According to GGA-PBEsol, N2 Ti1 W1 [R3̄m, #166] (at 16 GPa) has a density of states within about 0.2 eV of the Fermi level of 0.487 states/eV per atom.
According to LDA, hexagonal diamond Si (+1% biaxial strain in the (10-10) plane, other dimensions held) has an energy relative to the unstrained cell of 2.924 meV/atom and a mean in-plane stress, positive in tension of 2.353 GPa.
According to r²SCAN, Ca1 O7 V4 [C2/c, #15] has a largest spin moment on one atom of 1.920 μB.
According to GFN1-xTB (tight binding), RuCo2NiSi8 [Cm] has a volume of 14.7 Å³ per atom.
At the PET-OMAD-S (machine-learned potential) level, Hf1 O2 [Pbcn, #60] shows an energy relative to the Pa-3 structure of -109.7 meV/atom.
At the GGA-PBEsol level, TiHfCN [R3m] (+3% uniaxial strain along [0001]) shows a volume of 10.9 Å³ per atom.
In the lab, Se (P3221) shows a volume of 27.26 Å³/atom (diffraction). At the WC level, trigonal Se (remark: doubtful: it relaxed to a cell whose proportions differ from the given one's by over 8%) shows a volume of 23.9 Å³ per atom.
According to PBE+U, Co1 O6 Rb2 Si2 [C222₁, #20] has a volume of 15.9 Å³ per atom.
At the revPBE level, PdCrO2 [C2/m] (+1.5% uniaxial strain along [010]) shows a net magnetic moment of 0.00 μB per atom.
At the EAM (force field) level, Ag3 Au1 Mg4 [Im3̄m, #229] (-2.25% biaxial strain in the (001) plane) shows a volume of 19.6 Å³ per atom.
At the GGA-PBEsol level, Al2 Li1 Rh1 [Fm3̄m, #225] shows a density of states within about 0.2 eV of the Fermi level of 0.370 states/eV per atom, a mean Fermi velocity of 8.186 10⁵ m/s, a shear modulus (Hill average) of 64.60 GPa, a Young's modulus (Hill average) of 166.1 GPa, an elastic constant C11 of 170.8 GPa and an elastic constant C12 of 108.0 GPa.
According to PET-OMAD-S (machine-learned potential), Cd4 S1 Se3 [Pmm2, #25] (remark: doubtful: it includes the strain energy of another functional's geometry) has a formation energy of -0.38 eV per atom.
According to GGA-PBE, BaCaYBiO6 [F-43m] (remark: doubtful) has a hole mass (harmonic mean over directions) of 1.349 m_e.
At the PW91 level, S1 Se1 Sn1 [P6₃mc, #186] shows a calculated smallest direct gap of 0.896 eV.
According to r²SCAN, Au1 Cr1 Te2 [P3̄m1, #164] has a density of states within about 0.4 eV of the Fermi level of 0.321 states/eV per atom and a largest spin moment on one atom of 3.566 μB.
According to GGA-PBE, TiNbGe2 [Amm2] (+1.5% biaxial strain in the (100) plane, other dimensions held) has a density of states at the Fermi level of 0.534 states/eV per atom, a mean Fermi velocity of 4.948 10⁵ m/s, an energy relative to the unstrained cell of 6.289 meV/atom and a mean in-plane stress, positive in tension of 3.958 GPa.
At the PET-OMAD-S (machine-learned potential) level, Ge5 Si4 Sn1 [Imm2, #44] shows a lowest optical phonon at the zone centre (negative if imaginary) of 50.41 cm⁻¹.
At the r²SCAN level, PbSrZr2O6 [Cmmm] shows a hole mass (harmonic mean over directions) of 0.552 m_e.
At the GFN1-xTB (tight binding) level, Hf1 O8 Ti3 [Immm, #71] (+1.2% biaxial strain in the (001) plane) shows a hole mass (harmonic mean over directions) of 0.810 m_e, an energy relative to the unstrained cell of 3.134 meV/atom and a mean in-plane stress, positive in tension of 4.194 GPa.
At the PET-OMat-S (machine-learned potential) level, Ba2 Hg1 Mn1 S4 [P4/mmm, #123] (+1.5% shear strain between [100] and [001]) shows an energy relative to the unstrained cell of -0.044 meV/atom and a shear stress of -0.017 GPa.
According to PBE+D3(BJ), Mo2 Nb1 Se8 W1 [P3m1, #156] (-1% biaxial strain in the (0001) plane) has a lattice constant a of 3.281 Å, a lattice constant c of 25.43 Å, a density of 7.708 g/cm³, a mean distance to the nearest neighbour of 2.540 Å, a shortest distance from W to its first shell of neighbours of 2.536 Å and a longest distance from W to its first shell of neighbours of 2.536 Å.
In the lab, NdNiO3 (perovskite, Pnma) at ambient pressure shows an ordered moment of 2 μB (for Nd, 0.2 K, large-moment Nd site). At the rSCAN level, cubic perovskite NdNiO₃ (at 3 GPa) shows a density of states within about 0.2 eV of the Fermi level of 1.438 states/eV per atom, a spin polarisation near the Fermi level of 90.55 % and a largest spin moment on one atom of 2.756 μB.
According to GGA-PBE, Nb1 O8 Tl6 V1 [Amm2, #38] (+1.6% biaxial strain in the (001) plane) has a lattice constant a of 11.30 Å, a lattice constant b of 8.579 Å, a lattice constant c of 7.297 Å, a density of 7.031 g/cm³, a mean distance to the nearest neighbour of 2.096 Å and a shortest distance from Tl to its first shell of neighbours of 2.481 Å.
At the SCAN level, In2NAs [P3m1] shows a density of states within about 0.2 eV of the Fermi level of 0.174 states/eV per atom.